First-principles data

- rhombohedral VRe (R-3m, rhombohedral): HSE06 calculated band gap 0.0 eV
- hexagonal ScAuAl (P-62c, hexagonal), +1.6% biaxial strain in the (10-10) plane: r2SCAN calculated band gap 0.0 eV
- Sn3Zn4SeTe6 (C2/m): HSE06 calculated band gap 0.0 eV
- rhombohedral GdOH (R-3m, rhombohedral): PBEsol+SOC calculated band gap 1.8 eV
- orthorhombic MgCdZnHgTe4 (Pmm2, orthorhombic): HSE06 calculated band gap 1.6 eV
- tetragonal Mg4Sc6HfZr (I4/mmm, tetragonal), +2% biaxial strain in the (001) plane, other dimensions held: HISS calculated band gap 0.0 eV
- triclinic CaMgO4 (P-1, triclinic), P-1 order with 58% unlike pairs: N12-SX calculated band gap 5.9 eV
- orthorhombic NiIrPt (Imma, orthorhombic), at 4.5 GPa: HSE06 calculated band gap 0.0 eV
- tetragonal TiNi2Ga (P4/mmm, tetragonal), +1.6% biaxial strain in the (001) plane, other dimensions held: r2SCAN calculated band gap 0.0 eV
- rhombohedral TlGaF6 (R-3, rhombohedral): HSE06 calculated band gap 4.9 eV
- orthorhombic Ta5Ru (Cmmm, orthorhombic): HISS+SOC calculated band gap 0.0 eV
- hexagonal SnC (tin carbide) (P6_3mc, hexagonal), -0.8% uniaxial strain along [11-20]: TPSS calculated band gap 0.7 eV
- orthorhombic Ba2WO5 (Pnma, orthorhombic), +2.25% shear strain between [001] and [100]: r2SCAN calculated band gap 3.2 eV; vs experimental value: unstrained Ba2WO5 (Pnma): band gap = 3.9 eV (powder, UV-vis diffuse reflectance)
- tetragonal Sn2SiPTe2 (P-4m2, tetragonal), on the lattice of Ti2SiPTe2: r2SCAN+rVV10 calculated band gap 0.0 eV
- trigonal Al5InP2As4 (P3m1, trigonal), +2% uniaxial strain along [1-100]: HSE06 calculated band gap 1.4 eV
- trigonal NbHf2SiC4 (P3m1, trigonal): HSE06 calculated band gap 0.0 eV
- monoclinic Li2C2N2SeS (Pm, monoclinic): HSE06 calculated band gap 5.2 eV
- trigonal Ti3MoIr2 (P-3m1, trigonal): r2SCAN calculated band gap 0.0 eV
- orthorhombic Al2O3 (aluminum oxide) (Pbca, orthorhombic): DD-RSH-CAM calculated band gap 9.8 eV; vs experimental value: Al2O3 (α, R-3c): band gap = 8.8 eV (300 K)
- tetragonal TaMnPd2 (I4/mmm, tetragonal): PBEsol (remark: not the ground state) calculated band gap 0.0 eV
- trigonal Sr6Pt2Au (P-31m, trigonal): HSE06 calculated band gap 0.0 eV
- tetragonal TaGeSb (P4/nmm, tetragonal): SCAN calculated band gap 0.0 eV
- tetragonal Mg4LaIn3 (P4/mmm, tetragonal): r2SCAN+SOC calculated band gap 0.0 eV
- tetragonal KLiMoO4 (lithium potassium molybdate) (I-4, tetragonal): HSE03 calculated band gap 6.0 eV